Within CHGNet 0.3.0+D3(BJ) (machine-learned potential), Sr2CoZnO2Se2 in P3m1, no. 156 (uniaxial strain ε = -1.5% along [11-20]) (remark: not the ground state) is found to have a lowest q = 0 optical phonon frequency ν_opt (minus sign if imaginary) of 50.93 1/cm. Within DFT (r2SCAN), VNi5 in C2/m (+0.5% uniaxial strain along [001]) is found to have an average volume per atom of 11 Å^3/atom. Within PBEsol+D3(BJ), SrAl2P2 in R-3m, no. 166 (remark: without LO-TO splitting) is found to have a highest optical phonon frequency at Γ of 448 1/cm. Mo7Cu in P4/mmm (on the lattice of Mo7Ag) was studied in HISS, where its calculated band gap equals 0.0 eV. Within PET-MAD-S 1.6+D3(BJ) (machine-learned potential), K2S2O5 in P21/m, no. 11 ((001) in-plane biaxial strain of -2.25%) (remark: without LO-TO splitting) is found to have a highest optical phonon frequency at Γ of 1164 1/cm. Within r2SCAN+rVV10, CsAuCaTe2 in Cmme, no. 67 is found to have a formation energy per atom of -1.1 eV/atom. BiIn2SbTe6 in Pm, no. 6 ((001) in-plane biaxial strain of -3%) was studied in r2SCAN+D3(BJ), where its maximum distance from In to its first-shell neighbors equals 3.096 Å and its strain perpendicular to the (001) plane equals 3.038 %. MgScCu2 in Fm-3m was studied in DFT (r2SCAN), where its a equals 6.351 Å, its calculated density equals 5.090 g/cc and its ⟨dNN⟩ equals 2.750 Å. Within DFT (r2SCAN), Mg2CdSc6In3 in C2/m is found to have a minimum first-shell distance around Cd of 3.090 Å and a maximum distance from Cd to its first-shell neighbors of 3.314 Å. Within optB88-vdW, SrMg7O8 in P3m1 is found to have a CBM effective mass of 0.33 m_e. Sc2AlN3 in I4/mmm, no. 139 (1.5 GPa) was studied in DFT (r2SCAN) (remark: without LO-TO splitting), where its highest optical phonon frequency at Γ equals 745 1/cm. Within DFT-LDA, GaAl2N3 in P-3m1, no. 164 ([0001], [1-100] shear strain component = +1.2%) is found to have an energy difference ΔE with respect to the unstrained lattice of 0.724 meV per atom and a shear component of the stress tensor of 2.253 GPa. RbMgSb in P4/nmm, no. 129 was studied in DFT (r2SCAN), where its average volume per atom equals 34 Å^3/atom. Sr2NF in R-3m was studied in DFT (PBEsol), where its elastic stiffness coefficient c33 equals 88.79 GPa, its elastic stiffness coefficient c44 equals 29.51 GPa, its Voigt-Reuss-Hill Poisson ratio ν_VRH equals 0.250, its longitudinal wave velocity of the polycrystalline aggregate equals 4.819 km/s, its speed of sound (shear waves, polycrystal) equals 2.783 km/s and its elastic-constant Debye temperature TD equals 348.2 K. Within AM05, TlAlS2 in I4/mcm is found to have a formation energy per atom of -0.8 eV/atom. Within WC, Mg2HfO4 in C2/m, no. 12 is found to have an average volume per atom of 13 Å^3/atom. Within hybrid DFT (HSE06), CsLi2Cl3 in P-4m2 is found to have a calculated band gap of 6.8 eV. When Zr2Se (Pnnm) is measured, the volume is 19.91 Å³/atom (diffraction). Within GFN1-xTB (tight binding), Zr2Se in P63/mmc (remark: doubtful: it relaxed to a cell whose proportions differ from the given one's by over 8%) is found to have an average volume per atom of 27 Å^3/atom. Within PET-OMat-S (machine-learned potential), InGa3N3As in Cm, no. 8 (+3% (010) biaxial strain, out-of-plane dimension fixed) (remark: without LO-TO splitting) is found to have a highest optical phonon frequency at Γ of 527 1/cm. Within WC, Rh6GaSn in Cmmm, no. 65 (remark: doubtful: it includes the strain energy of another functional's geometry) is found to have a mixing enthalpy with respect to I4/mmm Rh3Sn and I4/mmm Rh3Ga of 14.25 meV per atom. CaPbF6 in Fm-3m, no. 225 (8 GPa) was studied in HISS, where its calculated Eg^dir equals 7.854 eV. Sr2Ta2O7 in C2/m, no. 12 was studied in DFT (r2SCAN), where its calculated density equals 5.498 g/cc, its ⟨dNN⟩ equals 1.969 Å, its a equals 6.823 Å, its length of lattice vector b equals 10.35 Å, its lattice constant c equals 5.674 Å and its lattice angle β of the conventional cell equals 102.0 deg. Within hybrid DFT (HSE06), TiNb2Si2C5 in R3m, no. 160 is found to have an average volume per atom of 12 Å^3/atom. Within hybrid DFT (HSE06), Bi2Sn3Sb6 in R3m, no. 160 is found to have a formation energy per atom of 0.0 eV/atom. Ta5Pt in C2/m, no. 12 ((100) in-plane biaxial strain of +0.75%) was studied in DFT (PBEsol), where its average volume per atom equals 17 Å^3/atom. Within PET-MAD-S 1.6 (machine-learned potential), PbMg4SeTe4 in I4/mmm, no. 139 (remark: without LO-TO splitting) is found to have a highest optical phonon frequency at Γ of 208 1/cm. Within hybrid DFT (HSE06), chalcopyrite CuAlS2 in I-42d, no. 122 ((110) in-plane biaxial strain of +1.5%) is found to have a lowest q = 0 optical phonon frequency ν_opt (minus sign if imaginary) of 77.46 1/cm. Cd2Zn3SSe4 in R3m, no. 160 ((11-20) in-plane biaxial strain of -1.5%) was studied in DFT (r2SCAN), where its calculated Eg^dir equals 1.347 eV. Within hybrid DFT (HSE06), Li2TlAsS4 in I-42m, no. 121 is found to have a calculated band gap of 2.3 eV. In the lab, Zr3Pb (A15, Pm-3n) shows a band gap of 0 eV (a metal, no gap). Within hybrid DFT (HSE06), Zr3Pb in P63/mmc, no. 194 is found to have a calculated band gap of 0.0 eV. Within DFT (r2SCAN), ordered AlP0.5Sb0.5 in R3m, no. 160 is found to have an average volume per atom of 25 Å^3/atom. Within hybrid DFT (HSE06), ordered Sc0.5Al0.5N in P4/mmm, no. 123 ((001) in-plane biaxial strain of +2.4%) is found to have a calculated Eg^dir of 1.896 eV, an energy difference ΔE with respect to the unstrained lattice of 14.93 meV per atom and an average of the two in-plane principal stresses (tension taken as positive) of 9.604 GPa.